DFT results

Mo2PtSe2Te4 (P-6m2), (0001)-plane biaxial strain: +2% | LDA | density of states within about 0.2 eV of the Fermi level: 0.380 states/eV per atom
AgCu3Zn4 (P4/mmm) | r²SCAN | density of states within about 0.2 eV of the Fermi level: 0.233 states/eV per atom
KNi2Te2 (I4/mmm) | GGA-PBEsol | density of states within about 0.2 eV of the Fermi level: 0.951 states/eV per atom | shear modulus (Hill average): 10.91 GPa | Young's modulus (Hill average): 29.86 GPa | elastic constant C11: 66.10 GPa | elastic constant C12: 24.90 GPa | elastic constant C13: 34.86 GPa
AgSnBi intermetallic (I4mm) | rev-vdW-DF2 | density of states within about 0.2 eV of the Fermi level: 0.434 states/eV per atom
Ir3P2 (iridium phosphide) (P-4m2) | r²SCAN+rVV10 | density of states within about 0.2 eV of the Fermi level: 0.591 states/eV per atom
PtAg6 intermetallic (I4/mmm) | r²SCAN | density of states within about 0.2 eV of the Fermi level: 0.283 states/eV per atom
HfMoS2Te2 (P-6m2) | rev-vdW-DF2 | density of states within about 0.2 eV of the Fermi level: 0.542 states/eV per atom
Sc2Al intermetallic (P6_3/mmc), (10-10)-plane biaxial strain: +0.5% | r²SCAN | density of states within about 0.2 eV of the Fermi level: 1.198 states/eV per atom | energy relative to the unstrained cell: 0.422 meV/atom | mean in-plane stress, positive in tension: 0.708 GPa
Ba2FePbO6 (barium iron lead oxide) (Fm-3m) | LDA (remark: not the ground state) | density of states within about 0.2 eV of the Fermi level: 0.266 states/eV per atom | spin polarisation near the Fermi level: -62.93 % | largest spin moment on one atom: 2.664 μB
Ti6NiAl intermetallic (Pm-3), (001)-plane biaxial strain: +0.5% | optPBE-vdW | density of states within about 0.2 eV of the Fermi level: 1.449 states/eV per atom | energy relative to the unstrained cell: 0.312 meV/atom | mean in-plane stress, positive in tension: 0.971 GPa
Hg4PbS3Se2 (C2/m), with the lattice vectors of PbCd4S3Se2 | r²SCAN | density of states within about 0.2 eV of the Fermi level: 0.110 states/eV per atom
Na2AgAuSe2 (P-6m2), on the lattice of Na2AgAuTe2 | HSE | density of states within about 0.2 eV of the Fermi level: 0.035 states/eV per atom
InScPt2Ga2 intermetallic (P-3m1), under 7.5 GPa | HSE | density of states within about 0.2 eV of the Fermi level: 0.311 states/eV per atom
FeIrMnGa (F-43m) | r²SCAN | density of states within about 0.2 eV of the Fermi level: 0.784 states/eV per atom | mean Fermi velocity: 3.543 10⁵ m/s | spin polarisation near the Fermi level: -53.04 % | largest spin moment on one atom: 3.670 μB
Zn2LaSi2 (zinc lanthanum silicide) (P4/mmm), with the lattice vectors of Mg2LaSi2 | GGA-PBEsol | density of states within about 0.2 eV of the Fermi level: 0.348 states/eV per atom
A15 V3Au (Pm-3n), -1% uniaxial strain along [001] | HSE | density of states within about 0.2 eV of the Fermi level: 0.590 states/eV per atom
NbC (columbium carbide) (P-6m2) | HSE | density of states within about 0.2 eV of the Fermi level: 0.653 states/eV per atom | mean Fermi velocity: 4.316 10⁵ m/s | shear modulus (Hill average): 106.5 GPa | Young's modulus (Hill average): 285.3 GPa | energy relative to the rocksalt structure: 480.6 meV/atom | Poisson's ratio (Hill average): 0.339; vs experiment: NbC (B1, Fm-3m): shear modulus = 188 GPa (300 K); NbC (Fm-3m): Young's modulus = 455 GPa (nanoindentation), Poisson's ratio = 0.22 (298 K)
PdCoPt2 intermetallic (P4/mmm) | LDA | density of states within about 0.2 eV of the Fermi level: 1.509 states/eV per atom | mean Fermi velocity: 2.968 10⁵ m/s | spin polarisation near the Fermi level: -43.54 % | largest spin moment on one atom: 1.854 μB
YbAg2P2 (P-3m1), on the lattice of YbZn2P2 | GGA-PBEsol | density of states within about 0.2 eV of the Fermi level: 0.847 states/eV per atom | shear modulus (Hill average): 42.02 GPa | Young's modulus (Hill average): 112.0 GPa | elastic constant C11: 169.1 GPa | elastic constant C12: 88.13 GPa | elastic constant C13: 86.43 GPa
Ir2NiAg3 (C2/m) | LDA | density of states within about 0.2 eV of the Fermi level: 1.266 states/eV per atom
V6CoPd intermetallic (Pm-3) | r²SCAN | density of states within about 0.2 eV of the Fermi level: 1.284 states/eV per atom
HfNi2Si2 (hafnium nickel silicide) (I4/mmm), +1% [110] uniaxial strain | LDA | density of states within about 0.2 eV of the Fermi level: 0.499 states/eV per atom | energy relative to the unstrained cell: 0.730 meV/atom | uniaxial stress, positive in tension: 1.990 GPa
MnGa4 intermetallic (Im-3m), (110)-plane biaxial strain: +1% | GGA-PBEsol (remark: not the ground state) | density of states within about 0.2 eV of the Fermi level: 0.444 states/eV per atom | spin polarisation near the Fermi level: 45.71 % | largest spin moment on one atom: 0.605 μB | magnetocrystalline anisotropy (positive for an easy axis): 0.001 meV/atom | magnetocrystalline anisotropy per volume (positive for an easy axis): 0.007 MJ/m³ | orbital moment of the most magnetic element: -0.006 μB; vs experiment: unstrained MnGa4 (cubic PtHg4 type, Im-3m): ordered moment = 0.8 μB (for Mn, 1.5 K, neutron powder diffraction)
Hf2Ni3Si4 (P-3m1), on the lattice of Ti2Ni3Si4 | LDA | density of states within about 0.2 eV of the Fermi level: 0.453 states/eV per atom
Sr2MgAl7 intermetallic (P-4m2) | r²SCAN | density of states within about 0.2 eV of the Fermi level: 0.202 states/eV per atom
Zr3Ga4 intermetallic (Immm), (001)-plane biaxial strain: -0.5% | GGA-PBEsol | density of states within about 0.2 eV of the Fermi level: 0.472 states/eV per atom | energy relative to the unstrained cell: 0.828 meV/atom | mean in-plane stress, positive in tension: -1.266 GPa
NiAs-type chromous sulfide, with the lattice vectors of NbS | LDA | density of states within about 0.2 eV of the Fermi level: 1.211 states/eV per atom | mean Fermi velocity: 2.227 10⁵ m/s | spin polarisation near the Fermi level: 26.10 % | largest spin moment on one atom: 2.357 μB; vs experiment: unstrained CrS (C2/c): ordered moment = 3.4 μB (for Cr, 77 K)
GaBiO (gallium bismuth oxide) (R-3m) | AM05 | density of states within about 0.2 eV of the Fermi level: 0.301 states/eV per atom
PtTaF6 (C2/m) | r²SCAN+rVV10 | density of states within about 0.2 eV of the Fermi level: 0.489 states/eV per atom
WRb2ClI2Br3 (Fmm2) | r²SCAN | density of states within about 0.2 eV of the Fermi level: 1.171 states/eV per atom
Pt8Zr intermetallic (I4/mmm) | r²SCAN | density of states within about 0.2 eV of the Fermi level: 0.885 states/eV per atom | shear modulus (Hill average): 85.31 GPa | Young's modulus (Hill average): 230.1 GPa | elastic constant C11: 378.9 GPa | elastic constant C12: 168.2 GPa | elastic constant C13: 213.2 GPa
Mn3Si (trimanganese silicide) (Pm-3n), with the lattice vectors of Mo3Si | LAK | density of states within about 0.2 eV of the Fermi level: 0.570 states/eV per atom | spin polarisation near the Fermi level: -63.07 % | largest spin moment on one atom: 3.779 μB; vs experiment: unstrained Mn3Si (D0_3, Fm-3m): ordered moment = 0.19 μB (for Mn, 4.2 K, B/D sites)